Calculated properties

formula	symmetry	measured	method	result
calcite-type SrCO3	R-3c	SrCO3 (Pnma): bulk modulus = 62 GPa (powder, high-pressure X-ray diffraction)	r2SCAN	bulk modulus 69 GPa
triclinic HfNb$_{2}$O$_{5}$	P$\bar{1}$	-	r2SCAN	energy of formation -2.91 eV/atom
monoclinic Zn$_{3}$TeSe$_{2}$O$_{4}$	P2$_{1}$	-	r²SCAN+rVV10	volume 16.0 Å³/atom
tetragonal Sc$_{3}$Ge$_{2}$	I4/mcm	-	PET-OMat, harmonic, on a structure that the potential relaxed and DFT didn't	lowest optical phonon at Γ (negative if imaginary) by a learned potential 63 cm⁻¹; highest phonon at Γ without the LO shift by a learned potential 324 cm⁻¹; lowest phonon among the waves that double the cell (negative if imaginary) by a learned potential 36 cm⁻¹; most imaginary phonon (negative, or 0 if there is none) by a learned potential 0 cm⁻¹; top of the phonon spectrum by a learned potential 324 cm⁻¹; mean phonon frequency by a learned potential 168 cm⁻¹